{"formula": "InWO₄F", "sg": "No. 15", "case": "hydrogen interstitial defect (Hᵢ)", "xc": "derived from HSE06, and from the study of a defect (r²SCAN, against HSE06's band edges, with one trapped carrier's self-interaction removed), and from the study of a defect (r²SCAN, against HSE06's band edges)", "energy of formation of singly positively charged hydrogen with the Fermi energy at the hydrogen donor level [eV]": 1.04}
{"formula": "La₆Zn₂O₆Te₂Se₃", "sg": "No. 44", "case": "arsenic on the selenium site (AsSe)", "xc": "the study of a defect (r²SCAN, against HSE06's band edges, with one trapped carrier's self-interaction removed)", "E_form (mid-gap Fermi level, growth conditions favoring the defect) [eV]": 0.27}
{"formula": "Ba₂Sr₄Al₃Sb₃O₁₈", "sg": "No. 164", "case": "vacant oxygen site (VO)", "xc": "the study of a defect in HSE06 (with r²SCAN's lattice and size correction)", "E_C − E_D (HSE06) [eV]": 1.67, "distance of the deepest anion-vacancy transition level from the closest band edge in HSE06 [eV]": 1.67}
{"formula": "Th2Fe2Cl", "sg": "P63/mmc", "xc": "r²SCAN", "density ρ [g/cm³]": 8.48, "crystal binding energy relative to isolated atoms [eV atom⁻¹]": 5.06, "electronic DOS g(E_F) [per eV per atom]": 0.429}
{"formula": "chalcopyrite MgGeP₂", "case": "lithium on the magnesium site (LiMg)", "xc": "r²SCAN, against HSE06's band edges", "acceptor transition level relative to the valence band maximum [eV]": 0.24, "depth ΔE of the deepest defect level from the closer of E_c and E_v [eV]": 0.24, "E_peak of the acceptor emission [eV]": 1.67, "classical capture barrier height in the configuration coordinate diagram [eV]": 3.35}
{"formula": "Re₃ON", "sg": "No. 164", "xc": "r²SCAN", "density ρ [g/cm³]": 16.50, "energy relative to competing phases [meV atom⁻¹]": 55, "crystal binding energy relative to isolated atoms [eV atom⁻¹]": 6.56, "electronic DOS g(E_F) [per eV per atom]": 0.31}
{"formula": "LiCuZnTe₂", "sg": "No. 8", "xc": "r²SCAN", "calculated minimum direct band gap [eV]": 1.10, "calculated band gap in the presence of spin-orbit coupling [eV]": 0.97}
{"formula": "FeIn2CrO6", "sg": "Ibca", "xc": "HSE", "net magnetic moment μ [μ_B/atom]": 0.00}
{"formula": "Mg3Sc6Hf2Te16", "sg": "C2/m", "xc": "r²SCAN+rVV10", "Te vacancy formation energy E_vac at the surface [eV]": 3.04}
{"formula": "Ba₃Zn₂(BO₃)₃F", "sg": "No. 62", "xc": "an estimate of Ce³⁺'s light (PBEsol ΔSCF and a learned potential's force constants, scaled to measurement)", "remark": "in a strongly distorted host", "estimated E_em (Ce³⁺, 5d→4f) [eV]": 3.12}
{"formula": "Cu₂BeGeSe₄", "sg": "No. 82", "xc": "r²SCAN+rVV10", "E_form [eV atom⁻¹]": -0.45}
{"formula": "BaSr4O5", "sg": "I4/m", "xc": "r²SCAN+rVV10", "density ρ [g/cm³]": 5.30, "energy relative to competing phases [meV atom⁻¹]": 20, "crystal binding energy relative to isolated atoms [eV atom⁻¹]": 5.40}